Simulation summary

Formula & Symmetry & Case & Theory & Volume per atom [A^3/atom] & observed \\
\hline
In$_2$MgPd$_2$ & P$\bar{3}$m1 & - & optB86b-vdW & 19.4 & - \\
LaSSe & P2$_1$/c & - & r2SCAN+rVV10 & 24.3 & - \\
Ag$_2$CdGeS$_4$ & I$\bar{4}$2m & - & DFT-HSE06 & 23.3 & - \\
mullite-type Bi$_2$Fe$_2$Ga$_2$O$_9$ & - & - & r2SCAN+U & 13.4 & volume 13.39 Å³/atom (diffraction) \\
As$_2$O$_6$Sr & P6$_3$/mcm & - & DFT-r2SCAN & 12.5 & - \\
Co$_3$NiO$_6$ & P2/m & - & DFT-r2SCAN & 9.0 & - \\
Cs$_2$Sb$_3$Te$_6$ & C2/m & - & r2SCAN+rVV10 & 37.5 & - \\
Ho$_2$S$_3$ & Pnma & - & HSE06+D3 & 20.2 & - \\
rhombohedral perovskite CoLaO$_3$ & - & - & DFT-r2SCAN & 11.0 & CoLaO3 (Pm-3m): volume 11.15 Å³/atom (diffraction) \\
Al$_2$IrSi$_2$ & C2/m & - & DFT-PBEsol & 15.4 & - \\
BaO$_3$Zn$_2$ & Cmc2$_1$ & - & DFT-r2SCAN & 15.0 & - \\
Cs$_2$HfS$_3$ & Cmcm & - & DFT-HSE06 & 34.0 & - \\
Li$_2$Nb$_4$O$_{13}$Sr$_3$ & I4/mmm & - & r2SCAN+rVV10 & 12.3 & - \\
Au$_3$Pd$_4$ & R$\bar{3}$m & - & DFT-r2SCAN & 16.1 & - \\
Ti3Pd2 & P4/mmm & - & DFT-PBEsol & 15.3 & - \\
Pb2Se3 & C2/m & no spin & rev-vdW-DF2 & 29.2 & - \\
IrNiO$_4$ & Cmmm & - & DFT-r2SCAN & 10.2 & - \\
Li3Pd4Sn11 & Amm2 & - & DFT-r2SCAN & 21.0 & - \\
BCr$_3$O$_6$ & Pnma & - & DFT-r2SCAN & 9.2 & volume 9.14 Å³/atom (diffraction) \\
MnMoV$_6$ & R$\bar{3}$m & - & DFT-r2SCAN & 13.4 & - \\
AsBa$_2$K & P$\bar{3}$m1 & - & DFT-r2SCAN & 59.1 & - \\
ZrNb2C2 & Immm & - & DFT-r2SCAN & 14.2 & - \\
Be$_3$Mn & P4/mmm & - & DFT-r2SCAN & 8.7 & - \\
Co$_2$F$_2$O$_3$Se & Pnma & - & r2SCAN+U & 12.2 & volume 12.16 Å³/atom (293 K, diffraction) \\